Simulation summary

Calculations on trigonal Ta$_{3}$Nb$_{3}$Ru$_{2}$C$_{4}$ in P-3m1, trigonal (+1% uniaxial strain along [1-100]) with MACE-MPA-0 (machine-learned potential) yield a mean atomic volume of 13.2 Å3/atom.
Calculations on tetragonal Te$_{2}$MoO$_{9}$ in P4/mmm, tetragonal with GGA-PBE yield a mean atomic volume of 14.1 Å3/atom.
Calculations on CsCl-type AgLa with PET-MAD-S 1.6 (machine-learned potential) yield a mean atomic volume of 27.3 Å3/atom. Experimentally, it has a volume of 26.58 Å³/atom (diffraction).
Calculations on rhombohedral RbLiTa$_{2}$O$_{6}$ in R3m, rhombohedral with GGA-PBE yield a mean atomic volume of 13.0 Å3/atom.
With PW91, we obtain for cubic lead hafnate a mean atomic volume of 14.4 Å3/atom. Measurements on PbHfO3 (Pbam) find a volume of 14.12 Å³/atom (diffraction).
With PET-MAD-S 1.6 (machine-learned potential), we obtain for rhombohedral ordered Mg$_{0.5}$Hg$_{0.5}$Se in R-3m, rhombohedral a mean atomic volume of 22.5 Å3/atom.
Calculations on rhombohedral magnesium bromide (MgBr$_{2}$) in R-3m, rhombohedral with LDA yield a mean atomic volume of 25.1 Å3/atom.
With rev-vdW-DF2, we obtain for hexagonal ordered W$_{0.75}$Mo$_{0.25}$Se$_{2}$ in P-6m2, hexagonal a mean atomic volume of 20.6 Å3/atom.
With non-SCC DFTB (tight binding), we obtain for 21R-silicon carbide a mean atomic volume of 10.5 Å3/atom. As measured, SiC (P3m1) has a volume of 10.34 Å³/atom (diffraction).
With MS2, we obtain for InBi in P4/nmm a mean atomic volume of 29.1 Å3/atom. Measurements on InBi (P4/nmm) find a volume of 29.88 Å³/atom (diffraction).
With GGA-PBEsol, we obtain for Ge5Si9 in R3m (+1% biaxial strain in the (10-10) plane) a mean atomic volume of 21.2 Å3/atom.
With GGA-PBE, we obtain for triclinic GST-225 (Ge$_{2}$Sb$_{2}$Te$_{5}$) in P1, triclinic (P1 order with 44% unlike pairs) a mean atomic volume of 32.0 Å3/atom.
With PET-MAD-S 1.6 (machine-learned potential), we obtain for tetragonal WReO$_{6}$ in P4/mmm, tetragonal (at 2.5 GPa) a mean atomic volume of 13.3 Å3/atom.
Calculations on trigonal ZrSSe in P3m1, trigonal with PET-OMat-S+D3(BJ) (machine-learned potential) yield a mean atomic volume of 23.2 Å3/atom.
With PET-OMat-S (machine-learned potential), we obtain for trigonal HfNb$_{2}$CN$_{2}$ in P3m1, trigonal (-2% biaxial strain in the (11-20) plane) a mean atomic volume of 11.2 Å3/atom.
Calculations on FePt3 in P4/mmm (-0.8% uniaxial strain along [001]) with GGA-PBEsol yield a mean atomic volume of 14.3 Å3/atom. Experiment gives unstrained FePt3 (Pm-3m) a volume of 14.42 Å³/atom (diffraction).
Calculations on γ-Ge3N4 in Fd-3m with GGA-PBEsol yield a mean atomic volume of 10.0 Å3/atom.
Calculations on orthorhombic ordered GaP$_{0.75}$As$_{0.25}$ in Amm2, orthorhombic (at 6 GPa) with GFN1-xTB (tight binding) yield a mean atomic volume of 21.1 Å3/atom.
Calculations on trigonal NbAlN$_{2}$ in P-3m1, trigonal (-1.2% biaxial strain in the (0001) plane) with GGA-PBE yield a mean atomic volume of 9.6 Å3/atom.
Calculations on monoclinic Zr$_{3}$S$_{2}$Se$_{2}$Te$_{2}$ in C2/m, monoclinic with rev-vdW-DF2 yield a mean atomic volume of 26.7 Å3/atom.
Calculations on trigonal Al$_{5}$GaAs$_{6}$ in P31m, trigonal with GGA-PBE yield a mean atomic volume of 23.5 Å3/atom.
Calculations on rhombohedral LaLuAl$_{2}$O$_{6}$ in R32, rhombohedral with revPBE yield a mean atomic volume of 11.0 Å3/atom.
With GGA-PBEsol, we obtain for monoclinic LaSn$_{2}$TaO$_{6}$ in C2/m, monoclinic a mean atomic volume of 15.3 Å3/atom.
Calculations on trigonal ordered SnSe$_{1.5}$Te$_{0.5}$ in P-3m1, trigonal with PBE+D3(BJ) yield a mean atomic volume of 26.7 Å3/atom.
Calculations on GeSSe in P3m1 with LDA yield a mean atomic volume of 20.0 Å3/atom.
With SevenNet-0 (machine-learned potential), we obtain for tetragonal Zr$_{2}$GeSiO$_{8}$ in I-4, tetragonal a mean atomic volume of 10.5 Å3/atom.
Calculations on tetragonal CrNbC$_{2}$ in P4/mmm, tetragonal with GGA-PBEsol yield a mean atomic volume of 9.9 Å3/atom.
With GGA-PBE, we obtain for Ta2MoCd in Fm-3m a mean atomic volume of 17.9 Å3/atom.
With bond-order (force field), we obtain for trigonal Cd$_{3}$SeTe$_{2}$ in P3m1, trigonal (at 3 GPa) a mean atomic volume of 29.6 Å3/atom.
With MACE-MPA-0 (machine-learned potential), we obtain for orthorhombic TaMnB$_{2}$ in Amm2, orthorhombic (-0.75% biaxial strain in the (010) plane) a mean atomic volume of 9.7 Å3/atom.
Calculations on tetragonal CuCoAl$_{2}$ in P4/mmm, tetragonal with LDA yield a mean atomic volume of 11.7 Å3/atom.
With GGA-PBEsol, we obtain for hexagonal nickel monophosphide (NiP) in P6$_{3}$/mmc, hexagonal a mean atomic volume of 12.1 Å3/atom. In the lab, NiP (Pbca) shows a volume of 12.72 Å³/atom (diffraction).